rev-vdW-DF2 run on YB4 (space group P4/mbm) finished: ΔE_f = -0.62 eV per atom; vs experiment: formation enthalpy -261.7 kJ/mol (UB4 type, 298 K, reaction calorimetry with Pt)
r²SCANh run on VMoO5 (space group P4/n), cell and atomic positions from r²SCAN+U+rVV10 finished: computed minimum direct energy gap = 2.52 eV; vs experiment: optical gap 0.9 eV (direct allowed extrapolation, lower of two edges, photoacoustic spectroscopy)
vdW-DF-cx run on Li2GeO3 (space group Cmc21) finished: computed energy band gap = 3.71 eV; vs experiment: optical gap 6.0 eV
r²SCANh run on Mg10Si3O14(OH)4 (space group Pnn2) finished: computed minimum direct energy gap = 7.08 eV
r²SCAN0 run on B2 ZrRu finished: lattice constant a = 3.251 Å; vs experiment: a = 3.253 Å (diffraction)
B3LYP run on Bi4O3(BO3)2 (space group P21/c) finished: electronic dielectric constant = 4.56
r²SCAN+D4 run on Ca12Al14O33 (space group I-4) finished: computed minimum direct energy gap = 2.27 eV; vs experiment: Ca12Al14O33 (I-43d): band gap 7.0 eV (stoichiometric insulating C12A7, approximate)
revPBE run on Fe2(SeO3)3 (space group P63/m) finished: site-resolved spin magnetic moment of Fe = 3.68 μ_B
MS2 run on orthorhombic BeSiN2 (space group Pna21) finished: shear modulus of a randomly oriented polycrystal = 185 GPa, isotropic modulus of elasticity E = 441 GPa, ν_iso = 0.190, c11 = 526 GPa, c12 = 126 GPa, c13 = 82.2 GPa
DFT-r2SCAN run on TaPt3 (space group P21/m) finished: ΔE_f = -0.77 eV per atom
DD-r²SCANH run on rock salt LiCl (space group Fm-3m), at the r²SCAN equilibrium geometry finished: computed minimum direct energy gap = 9.78 eV; vs experiment: band gap 9.4 eV (NaCl structure)
LAK run on spinel Co3S4 (remark: in its own antiferromagnetic order) finished: net spin moment = 0.00 μB per atom